First-principles data

LDA predicts that CaF2-type CoSi2 has an atomic volume of 12.3 Å³ per atom. As measured, it has a volume of 12.87 Å³/atom (diffraction). LDA predicts that C2MoSi (P63mc) has an atomic volume of 11.3 Å³ per atom. MACE-MPA-0+D3(BJ) (machine-learned potential) predicts that BCsSe3 (P21/c) ([010] axis strained uniaxially by -2%) has an atomic volume of 28.1 Å³ per atom. When unstrained BCsSe3 (P21/c) is measured, the volume is 28.56 Å³/atom (diffraction). r2SCAN gives HfZrTi2Si4 (Pmmm) an atomic volume of 16.1 Å³ per atom. PBE predicts that CoNiSi6V (I4mm) (+3% biaxial strain parallel to (001)) has an atomic volume of 14.1 Å³ per atom. PET-OMat-S (machine-learned potential) gives Co2Ge4PdRu (Pm) an atomic volume of 14.6 Å³ per atom. PBE gives HfNi2Si2 (I4/mmm) (P = 6 GPa) an atomic volume of 13.2 Å³ per atom. LDA predicts that C5NNb8 (Cmmm) has an atomic volume of 12.1 Å³ per atom. LDA gives Al3Cu (C2/m) an atomic volume of 14.2 Å³ per atom. PBE predicts that Er2Fe2Sn (P4/mbm) has an atomic volume of 20.2 Å³ per atom. GFN1-xTB (tight binding) predicts that Ti2AlO4 (Fd-3m) (at 9 GPa) has an atomic volume of 8.9 Å³ per atom. rev-vdW-DF2 gives BN2Ni (P-6m2) an atomic volume of 11.3 Å³ per atom. PBE predicts that ordered Ga0.5In0.5N (C2/m) has an atomic volume of 11.8 Å³ per atom. SevenNet-l3i5 (machine-learned potential) predicts that γ′-AlNi3 has an atomic volume of 11.2 Å³ per atom. LAK predicts that GeHfO8Si2 (Immm) has an atomic volume of 9.5 Å³ per atom. rSCAN gives hexagonal close-packed Rh an atomic volume of 13.9 Å³ per atom. When Rh (Fm-3m) is measured, the volume is 13.75 Å³/atom (diffraction). PBE+U gives CrI6Li2O18 (P3) an atomic volume of 14.9 Å³ per atom. PBEsol predicts that LiB (P63/mmc) has an atomic volume of 10.8 Å³ per atom. PBEsol predicts that CoNiSi4 (R-3m) ([0001] axis strained uniaxially by +0.75%) has an atomic volume of 12.7 Å³ per atom. PBE+U predicts that CoEuGa7Pr (P4mm) has an atomic volume of 19.9 Å³ per atom. PBE gives Ga3P2As (Imm2) an atomic volume of 21.9 Å³ per atom. rigid-ion Morse (force field) predicts that TiZr2O6 (Immm) has an atomic volume of 10.7 Å³ per atom. PBEsol predicts that half-Heusler NiSbSc (F-43m) has an atomic volume of 18.2 Å³ per atom. PBEsol predicts that B2CNi2Y (I4/mmm) has an atomic volume of 10.6 Å³ per atom.